Calculated properties

HSE06@PBE predicts that alpha-Li₂O (at 6 GPa) has a calculated E_gap of 6.81 eV. As measured, Li2O (Fm-3m) at ambient pressure has a band gap of 8.0 eV.
DFT-LDA predicts that RuSe2 in Pnnm has a calculated E_gap of 0.60 eV. Measurements on RuSe2 (Pa-3) find a band gap of 0.9 eV.
HSEsol gives sphalerite ZnSe (+2% biaxial strain in the (111) plane, other dimensions held) a calculated E_gap of 2.12 eV. Experiment gives unstrained ZnSe (F-43m) a band gap of 2.69 eV (direct).
r2SCAN meta-GGA gives trigonal GaYN₂ in P3m1 (on the lattice of YAlN2) a calculated E_gap of 1.43 eV.
r2SCAN meta-GGA gives hexagonal CuLaSi in P6₃/mmc a calculated E_gap of 0.00 eV.
HSE06 hybrid DFT gives rock-salt PbSe in Fm-3m (+2.4% uniaxial strain along [001]) a calculated E_gap of 0.78 eV. When unstrained PbSe (Fm-3m) is measured, the band gap is 0.28 eV (300 K).
RPBE gives cubic ordered Al₀.₇₅In₀.₂₅P in P4̄3m a calculated E_gap of 1.83 eV.
GW (G0W0 from PBEsol) predicts that cubic GaP (-0.75% biaxial strain in the (001) plane) has a calculated E_gap of 1.97 eV. As measured, unstrained GaP (cubic, F-43m) has a band gap of 2.26 eV (300 K).